At the DFT (r2SCAN) level, orthorhombic Y₃Co₂Ga₉ (space group Immm) shows a volume of 17.1 Å^3/atom. At the DFT (r2SCAN) level, orthorhombic BaCO₂ (space group Imm2) shows a volume of 18.7 Å^3/atom. At the DFT (r2SCAN) level, orthorhombic ScZr₂Co (space group Pnma) shows a volume of 20.2 Å^3/atom. According to B3LYP, monoclinic Cu₈MnAl₇O₁₆ (space group C2/m) has a volume of 10.4 Å^3/atom. At the DFT (r2SCAN) level, palmierite-type Ba₃(PO₄)₂ shows a volume of 14.7 Å^3/atom. In experiments on it, the volume is 14.63 Å³/atom (300 K, diffraction). At the DFT (r2SCAN) level, Pr2Pd3Al5 (space group Ibam) shows a volume of 19.4 Å^3/atom. At the r2SCAN+rVV10 level, CaSnN2 (space group Pna21) shows a volume of 16.3 Å^3/atom. At the DFT (r2SCAN) level, rhombohedral Ba₁₂SrAu₇ (space group R-3) shows a volume of 47.6 Å^3/atom.